crystal	symmetry	system	theory	atomic volume [Å3/atom]	measured
ordered Hf₀.₂₅Zr₀.₇₅S₂	P1	ε_[100] = -2.4%, uniaxial	CHGNet 0.3.0 (machine-learned potential)	20	-
ordered Cu₃Sn₀.₅Ge₀.₅	Pmm2	ε_[010] = +1.6%, uniaxial	PBE	14	-
Ti₂Ga	P6₃/mmc	at 7.5 GPa	LDA	14	Ti2Ga (P63/mmc) at ambient pressure: volume 16.15 Å³/atom (diffraction)
ordered HgS₀.₅Se₀.₅	P3m1	ε_[0001] = +0.5%, uniaxial	rev-vdW-DF2	29	-
cubic LaAlO₃	Pm3̄m	ε_biax = -1% in the (111) plane	PBEsol	11	unstrained LaAlO3 (Pm-3m): volume 11.08 Å³/atom (diffraction)
CoNiAu₂Sn₄	C2/m	ε_biax = -3% in the (001) plane	SevenNet-l3i5 (machine-learned potential)	20	-
NaCuS	P4/nmm	-	PBEsol	16	-
RuSi₂	Fm3̄m	-	PET-OMat-S (machine-learned potential)	15	-
Pt₃Al₇	Im3̄m	ε_biax = -2% in the (110) plane	LDA	16	-
PtLiSi	F4̄3m	-	r²SCAN	15	-
Ti2AlN	P63/mmc	-2% biaxial strain in the (0001) plane	PET-MAD-S 1.6 (machine-learned potential)	13	-
TlAlPAs	P3m1	-	PBEsol	25	-
K₂SeO	P6₃mc	-	PBE	27	-
Mg4S3Te	Pm	+2.25% uniaxial strain along [010]	r²SCAN	25	-
Ge5Si3	P3m1	+1% biaxial strain in the (0001) plane	PET-OMat-S (machine-learned potential)	23	-
KNaGeAs₂	Ima2	-	LDA	27	-